DFT results

TiMoCSn [No. 25], at 3 gigapascals by DFT-PBEsol -> lattice parameter along the a axis 2.982 angstrom, lattice parameter b 3.022 angstrom, lattice constant c 7.462 angstrom, theoretical density 6.779 g/cc, mean nearest-neighbor separation 2.194 angstrom, minimum first-shell distance around Mo 1.961 angstrom
β-MoGe2 [No. 139], -1% equibiaxial strain in (001) by DFT-PBEsol -> lattice parameter along the a axis 3.266 angstrom, lattice constant c 8.234 angstrom, theoretical density 9.124 g/cc, mean nearest-neighbor separation 2.667 angstrom, minimum first-shell distance around Mo 2.667 angstrom, maximum first-shell Mo–neighbour separation r_max 2.782 angstrom; vs experiment: unstrained MoGe2 (MoSi2 type, I4/mmm): a = 3.31 Å (high-temperature phase); unstrained MoGe2 (β, MoSi2 type, I4/mmm): density = 8.91 g/cm³ (X-ray)
SnMn2S4 [No. 65], +1.2% equibiaxial strain in (001) by DFT-PBEsol -> lattice parameter along the a axis 7.224 angstrom, lattice parameter b 10.33 angstrom, lattice constant c 3.586 angstrom, theoretical density 4.428 g/cc, mean nearest-neighbor separation 2.547 angstrom, minimum first-shell distance around S 2.545 angstrom; vs experiment: SnMn2S4 (Cmmm): a = 7.407, b = 10.475, c = 3.667 Å (single crystal, single-crystal and powder X-ray diffraction, on the paper's own axes); unstrained SnMn2S4 (tetragonal): density = 4.15 g/cm³ (calculated from X-ray cell)
TiMg7 [No. 187], -0.75% equibiaxial strain in (0001) by DFT-PBE -> lattice parameter along the a axis 6.308 angstrom, lattice constant c 5.028 angstrom, theoretical density 2.089 g/cc, mean nearest-neighbor separation 3.088 angstrom, minimum first-shell distance around Ti 3.072 angstrom, maximum first-shell Ti–neighbour separation r_max 3.154 angstrom